Simulation summary

| Formula | Symmetry | Case | measured | Functional | Remark | Result |
|---|---|---|---|---|---|---|
| NaLaZr2O6 | Amm2 | - | - | GGA-PBE | - | hole conductivity effective mass (directional harmonic mean) 1.459 m_e |
| CdSnO$_3$ (cadmium metastannate) | No. 12 | -0.8% biaxial strain in the (100) plane | - | DFT-LDA | doubtful | hole conductivity effective mass (directional harmonic mean) 1.080 m_e |
| BaSrTi$_2$O$_6$ (BST50) | No. 99 | - | BaSrTi2O6 (alloy, Pm-3m): smallest direct gap = 3.96 eV (film, optical transmittance) | GW (G0W0 from PBE) | - | theoretical minimum vertical band gap 3.919 eV |
| HfW$_3$Mo$_2$N$_6$ | No. 164 | -1% biaxial strain in the (0001) plane | - | MACE-MPA-0 (machine-learned potential) | - | atomic volume 10.2 Å³ per atom |
| BaCdSn$_2$ | No. 38 | - | - | PET-MAD-S 1.6 (machine-learned potential) | - | formation energy -0.34 eV per atom |
| CrTa2O7 | Cm | - | - | PBE+U | - | net spin moment 0.20 Bohr magnetons per atom |
| MnCoNi$_2$ | No. 47 | - | - | SevenNet-l3i5 (machine-learned potential) | - | formation energy 0.00 eV per atom |
| Ni$_2$MgGe | No. 225 | - | - | GGA-PBEsol | - | elastic constant C$_{44}$ 74.29 GPa; ν$_H$ 0.359; longitudinal sound speed in the polycrystalline material 5.327 km s⁻¹; polycrystalline transverse sound velocity 2.501 km s⁻¹; Debye temperature from elastic wave velocities 362.1 K |